DFT results

magnesium mercury zinc telluride MgHg3ZnTe5 (space group R3m, #160), (11-20) surface, slab thickness = 4.5 Å
functional: DFT (PBEsol)
valence band maximum below the vacuum level: 5.24 eV

lanthanum manganese platinum arsenide La2MnPt3As4 (space group P-4m2, #115)
functional: DFT (PBEsol)
remark: not the ground state
unit-cell parameter a: 4.388 Å
length of lattice vector c: 9.956 Å

intermetallic Ti3Rh2Pd (space group P4/mmm, #123)
functional: DFT (PBEsol)
remark: without LO-TO splitting
maximum zone-center phonon frequency (no LO-TO splitting): 278 cm^-1

karrooite (MgTi2O5) (space group Cmcm, #63), Cu dopant on a Ti site, x_Cu = 12.5%
functional: DFT (PBEsol)
cell spin magnetic moment: 1 μB
highest spin magnetic moment among all atomic sites: 0.405 μB

Re2SSe3 (space group P-1, #2), 2D sheet, 1L
functional: rVV10
cleavage energy Ecl: 0.43 J/m2

Zr3GeO8 (space group I-42m), Fe substituting for Ge, 1 in 4
functional: DFT (PBEsol)
cell spin magnetic moment: 4 μB
highest spin magnetic moment among all atomic sites: 2.945 μB

HfTa2Nb3N6 (space group P-6m2), Zr substituting for Ta, 1 in 8
functional: r2SCAN+D3(BJ)
density of electronic states g(E) within roughly 0.4 eV on either side of the Fermi level: 0.221 states/eV per atom

intermetallic Cs2MgPb (space group Cmcm, #63), neutral Cs-site vacancy, 32-atom supercell
functional: r2SCAN+rVV10
cell spin magnetic moment: 1 μB
highest spin magnetic moment among all atomic sites: 0.075 μB

intermetallic MoCr4 (100) surface (space group I4/m, #87), slab thickness = 12.9 Å
functional: MS0
density of electronic states g(E) within roughly 0.2 eV on either side of the Fermi level: 0.738 states/eV per atom

intermetallic Au2Cu, (001)-oriented slab, around 11 angstroms thick, outermost gold swapped out for silver
functional: hybrid DFT (HSE06)
remark: doubtful
density of electronic states g(E) within roughly 0.2 eV on either side of the Fermi level: 0.266 states/eV per atom

magnesium boride MgB7 (space group C2/m, #12), O dopant on a B site (site 1 of 5), substitution level 1/56
functional: hybrid DFT (HSE06)
remark: doubtful
computed maximum gap around the Fermi energy: 0.453 eV
experiment: undoped MgB7 (Imma): band gap 1.9 eV (single crystal, UV-vis spectroscopy)

intermetallic HfZr4Ag (space group P4/mmm, #123)
functional: DFT (PBEsol)
volume: 21.1 Å³/atom

Zr2SSe3 (space group Pmn2_1, #31), 2D sheet, number of layers: 2
functional: mBEEF
remark: doubtful
valence band maximum below the vacuum level: 6.23 eV

NaGaSe2 (space group I-42d)
functional: SOGGA
computed Eg: 1.73 eV

intermetallic Sc2RuIr (space group Fm-3m, #225)
functional: TM
computed Eg: 0.00 eV

Ti2SnS2SeTe3 (space group P1, #1)
functional: r2SCAN+D3(BJ)
mass density: 5.289 g/cc
average nearest-neighbor distance: 2.585 Å
unit-cell parameter a: 6.443 Å
lattice parameter b: 6.520 Å
length of lattice vector c: 7.338 Å
mean bond length at the Ti site for 6-fold coordination: 2.639 Å

intermetallic Ni2CuAl (110) surface (space group Pmmm, #47), slab thickness = 8.2 Å
functional: optPBE-vdW
surface energy: 1.65 J/m2

TiNiGeSi (space group Pmn2_1, #31)
functional: vdW-DF-cx
density of electronic states g(E) within roughly 0.2 eV on either side of the Fermi level: 0.311 states/eV per atom

Cd4Zn4S5Te3 (space group P3m1, #156), neutral Zn-on-Te antisite (next to 3 Cd and 1 Zn), 48-atom supercell
functional: HISS
computed maximum gap around the Fermi energy: 1.168 eV
computed HOMO-LUMO energy gap ΔEHL: 1.168 eV

marcasite-type RuN2, F dopant on a N site, substitution level 1/16
functional: hybrid DFT (HSE06)
density of electronic states g(E) within roughly 0.4 eV on either side of the Fermi level: 0.188 states/eV per atom

β-InSe, Fe dopant on an In site, substitution level 1/16
functional: r2SCAN+D3(BJ)
cell spin magnetic moment: 5 μB
highest spin magnetic moment among all atomic sites: 3.658 μB

Heusler TiCo2Al (space group Fm-3m, #225)
functional: r2SCAN+rVV10
density of electronic states g(E) within roughly 0.4 eV on either side of the Fermi level: 0.347 states/eV per atom
near-EF spin polarization: 85.87 %
highest spin magnetic moment among all atomic sites: 0.808 μB
experiment: ordered moment 0.35 μB (for Co)

manganese palladium phosphide MnPdP (space group P4/nmm, #129)
functional: optB88-vdW
magnetization M: 0.63 μB per atom

tetragonal In2S3
functional: HISS
computed maximum gap around the Fermi energy: 2.537 eV
computed HOMO-LUMO energy gap ΔEHL: 2.537 eV
experiment: band gap 2.1 eV